{"formula": "Cs₂WI₆", "sg": "Fm3̄m, cubic", "xc": "DFT (PBEsol)", "volume [Å³/atom]": 39.4}
{"formula": "TaN", "sg": "P6₃/mmc, hexagonal", "xc": "SCAN", "density of states within about 0.2 eV of the Fermi level [states/eV per atom]": 0.206}
{"formula": "Ce₃Tl", "sg": "Pm3̄m, cubic", "case": "+3% biaxial strain in the (001) plane", "xc": "DFT (PBEsol)", "volume [Å³/atom]": 26.8}
{"formula": "ordered GaSe₀.₆₂₅S₀.₃₇₅", "sg": "Cm, monoclinic", "case": "-1.2% biaxial strain in the (100) plane", "xc": "DFT-LDA", "calculated smallest direct gap [eV]": 1.287}
{"formula": "hexagonal Gd2O3", "sg": "P-3m1", "xc": "DFT (PBE)", "shear modulus (Hill average) [GPa]": 40.09, "Young's modulus (Hill average) [GPa]": 109.3, "elastic constant C11 [GPa]": 225.4, "elastic constant C12 [GPa]": 132.2, "elastic constant C13 [GPa]": 89.65, "elastic constant C33 [GPa]": 160.1, "experiment": "Gd2O3 (C2/m): shear modulus 58.8 GPa (polycrystal, room-temperature moduli extrapolated linearly to zero porosity); Gd2O3 (phase not stated): Young's modulus 124 GPa (ceramic, containing about 2% Tb, sintered at 1500 C)"}
{"formula": "MoSSe", "case": "two-dimensional crystal", "xc": "DFT (PBE)", "calculated smallest direct gap [eV]": 1.574}
{"formula": "rock-salt YS", "sg": "Fm3̄m, cubic", "xc": "PET-OMat-S (machine-learned potential)", "longitudinal speed of sound in a polycrystal [km/s]": 5.210, "transverse speed of sound in a polycrystal [km/s]": 2.410, "elastic Debye temperature [K]": 292.5, "experiment": "longitudinal speed of sound 5.79 km/s (from the elastic constants, on a single crystal), transverse speed of sound 3.18 km/s (from the elastic constants, on a single crystal), Debye temperature 370 K (from elastic constants, calculated from measured sound velocities, sound velocity)"}
{"formula": "GaGe₁₁", "sg": "Cm, monoclinic", "xc": "DFT (PBEsol)", "calculated band gap [eV]": 0.00}
{"formula": "LiAlI4", "case": "sheet", "xc": "PBE+D3(BJ)+SOC", "remark": "doubtful: it includes the strain energy of another functional's geometry", "formation energy [eV/atom]": -1.02}
{"formula": "Sc₃C₂Cl", "sg": "P3̄m1, trigonal", "xc": "DFT (PBEsol)", "formation energy [eV/atom]": -1.07}
{"formula": "Ta₂Nb₂CN₃", "sg": "I4/mmm, tetragonal", "xc": "PET-OMAD-S (machine-learned potential)", "lowest optical phonon at the zone centre (negative if imaginary) [cm⁻¹]": -152.3}
{"formula": "LiLa2TaO6", "sg": "P21/c", "xc": "HSE06@PBE", "calculated band gap [eV]": 6.04}